Computed values

Mn5Ge, (100) film, about 7 Å thick by LDA (remark: doubtful) => calculated band gap 0.0 eV
LiInI4O12, titanium at the iodine position (site 2 of 2) in a sheet, 1 of 8 replaced by r2SCAN+D3(BJ)-ATM => calculated max. energy gap near E_F 1.887 eV, calculated ε(lowest unoccupied) − ε(highest occupied) 1.758 eV
CHfSZr [P-3m1], substitutional Te on the S site (Te_S), substituted fraction x = 1/8 by r²SCAN => density of states within about 0.4 eV of the Fermi energy 0.213 states/eV per atom
V2MoB4 [Immm], (100) surface, 7.5 Å film by HSE06 => calculated band gap 0.0 eV
tetragonal Heusler FeRh2Sn(100) slab, 8.2 Å thick by PBEsol+DMFT => maximum long-time d-shell magnetic moment in the paramagnetic phase 2.944 μB, highest instantaneous on-site magnetic moment of the d electrons 3.043 μB
Co4P2Zr(001) slab [P42/mnm], 8.7 Å thick by r²SCAN (remark: doubtful) => work function Φ 4.3 eV
InAl3B4As8 [Cm] by PBEsol => density of states within about 0.4 eV of the Fermi energy 0.111 states/eV per atom
Ta4Al2CN [P-3m1], (11-20) surface, 4.5 Å film by r²SCAN => density of states within about 0.2 eV of the Fermi energy 0.435 states/eV per atom
Cu2HfTi3 [P4mm], neutral Hf-on-Cu antisite (Hf_Cu) (13-fold site), supercell size: 24 atoms by r2SCAN+rVV10+SOC => density of states within about 0.4 eV of the Fermi energy 0.841 states/eV per atom
Bi3Ca2In2(110) slab [C2/m], 8.7 Å thick by PBEsol => density of states within about 0.2 eV of the Fermi energy 0.391 states/eV per atom
CuHf2Pd(110) slab [P4/mmm], 4.6 Å thick by HISS (remark: doubtful: it includes the strain energy of another functional's geometry) => E_surf 1.8 J/m2
Mo2N4NbRu [P3m1], neutral Nb vacancy (V_Nb), 32-atom simulation cell, with respect to the elemental phases by SevenNet-l3i5 (machine-learned potential) => formation enthalpy 1.7 eV
GeIn8O4Si3 [C2] by OFR2 (remark: doubtful: the average over energy may be far from the value at the Fermi level itself, and can even change the other way) => density of states within about 0.4 eV of the Fermi energy 0.141 states/eV per atom
Cl6K2NaSb [R3], substitutional Ra on the K site (Ra_K) (site 2 of 2), substituted fraction x = 1/8 by OFR2 (remark: doubtful: it includes the strain energy of another functional's geometry) => substitution energy E_sub -0.5 eV
AlB2-type MgB2 [P6/mmm], Be substituting for Mg, 1 in 24 by MS-B86bl => density of states within about 0.4 eV of the Fermi energy 0.200 states/eV per atom
MgIr3 [I4/mmm], neutral Ir vacancy (site 1 of 2), 32-atom cell, Ir-rich by HSE06 (remark: doubtful: it includes the strain energy of another functional's geometry) => formation enthalpy 2.7 eV
C2CsN5 [C2/c], substitutional Ge on the C site (Ge_C) (3-fold site), 25% Ge-doped by ωB97X => calculated max. energy gap near E_F 8.040 eV, calculated ε(lowest unoccupied) − ε(highest occupied) 8.040 eV
HfS8Zr3 [R-3m] by r2SCAN+D3(BJ) => ΔH_f -1.9 eV/atom
Co2SiTi, slab model of the (110) surface, ~8 Å thick, outermost Co replaced by Rh by SOGGA (remark: doubtful) => net magnetic moment μ 0.2 Bohr magnetons per atom
MoNiRu [P21/m] by BEEF-vdW (remark: doubtful: it includes the strain energy of another functional's geometry) => ΔH_f 0.0 eV/atom
IrAsTe [Pmn21], neutral As vacancy, 24-atom cell by PBEsol (remark: doubtful) => M_tot per cell 0.130 μB, maximum local spin moment 0.024 μB
AuPt2Ru(11-20) slab [R-3m], 6.9 Å thick by PBEsol => E_surf 2.2 J/m2
Ge2ScY(010) slab [Pmc21], 16.7 Å thick by r2SCAN+D3(BJ)-ATM => density of states within about 0.2 eV of the Fermi energy 0.584 states/eV per atom
PdRu4Si5(110) slab [P4/mmm], 6.2 Å thick by r2SCAN+SOC => density of states within about 0.2 eV of the Fermi energy 0.479 states/eV per atom
PbVAsO6 [P312], (11-20) surface, 10.0 Å film by PBEsol => E_surf 0.4 J/m2
PbO [P212121], (001) surface, 13.0 Å film by LDA => EA 3.1 eV
beta-MgMoO4 [C2/m] by DD-r2SCANH => calculated max. energy gap near E_F 6.799 eV, calculated ε(lowest unoccupied) − ε(highest occupied) 6.799 eV [experimental value: band gap = 4.97 eV (single crystal, optical absorption edge)]
Br5PRb2 [I4mm] by PBEsol => arithmetic mean of the Voigt and Reuss shear moduli 6.67 GPa, aggregate Young's modulus Y (VRH) 16.82 GPa, elastic stiffness coefficient c11 19.38 GPa, elastic stiffness coefficient c12 6.33 GPa, elastic stiffness coefficient c13 8.96 GPa
BiRhS2 [R-3m], neutral Bi-on-S antisite (Bi_S), supercell size: 28 atoms by r²SCAN => average outward movement of the atoms coordinating the defect site 0.079 Å, displacement d_max of the most displaced host atom 1.039 Å
lanthanum diantimonide (LaSb2) [P21/c], (010) facet, 3.6 Å thick by HSE06 (remark: doubtful) => work function Φ 3.6 eV
Ti2RhNiSb2 [R3m], neutral Ti vacancy (10-fold site), 24-atom cell by r²SCAN => average outward movement of the atoms coordinating the defect site -0.001 Å, displacement d_max of the most displaced host atom 0.111 Å
Ba4AsP [P4/mmm] by r²SCAN => atomic volume 39 A^3/atom